Calculated properties

Compound & Symmetry & Case & Theory & Remark & Atomic volume [Å3/atom] & lab value \\
\hline
tetragonal Co$_2$Ir & I4/mmm, no. 139 & at 10 GPa & SCAN & - & 11.3 & - \\
rhombohedral ordered SnSe$_{0.5}$Te$_{0.5}$ & R$\bar{3}$m, no. 166 & - & DFT (PBEsol) & - & 28.5 & - \\
rhombohedral ordered Si$_{3.5}$Ge$_{0.5}$C$_3$ & R3m, no. 160 & at 8 GPa & rev-vdW-DF2 & doubtful: the cell's symmetry or starting geometry may have kept it from a lower structure & 11.0 & - \\
TaPtSe4 & P2/m & - & rev-vdW-DF2 & - & 23.1 & - \\
C54 TiSi$_2$ & Fddd, no. 70 & +1.5% biaxial strain in the (010) plane & r2SCAN meta-GGA & - & 14.4 & unstrained TiSi2 (Fddd): volume 14.14 Å³/atom (diffraction) \\
tetragonal LaScAl$_2$O$_6$ & I$\bar{4}$2m, no. 121 & - & r2SCAN meta-GGA & - & 10.2 & - \\
Cd4ZnO5 & I4/mmm & - & DFT (PBE) & - & 12.9 & - \\
tetragonal WRu$_2$Co & P4/mmm, no. 123 & - & r2SCAN meta-GGA & - & 13.3 & - \\
orthorhombic GeSi$_2$O$_6$ & C222, no. 21 & - & DFT (PBE) & - & 14.9 & - \\
LaCrO3 & Pm-3m & - & PET-OMat-S (machine-learned potential) & not the ground state & 12.1 & volume 11.86 Å³/atom (diffraction) \\
GaAlSb2 & Cm & -0.8% uniaxial strain along [001] & PET-OMAD-S (machine-learned potential) & - & 28.7 & - \\
monoclinic ordered Sc$_{0.25}$Al$_{0.75}$N & C2/m, no. 12 & - & DFT (PBEsol) & - & 10.6 & - \\
orthorhombic Hf$_3$Ti$_2$NbN$_6$ & Amm2, no. 38 & +4.5% uniaxial strain along [100] & optB88-vdW & - & 11.3 & - \\
cubic ordered LiTa$_{0.5}$Nb$_{0.5}$O$_3$ & Fm$\bar{3}$m, no. 225 & - & PET-OMat-S (machine-learned potential) & - & 12.6 & - \\
orthorhombic ordered Mo$_{0.75}$W$_{0.25}$S$_2$ & Imm2, no. 44 & - & r2SCAN+rVV10 & - & 18.1 & - \\
trigonal ordered Mg$_{0.5}$Zn$_{0.5}$O & P3m1, no. 156 & - & DFT (PBE) & - & 12.3 & - \\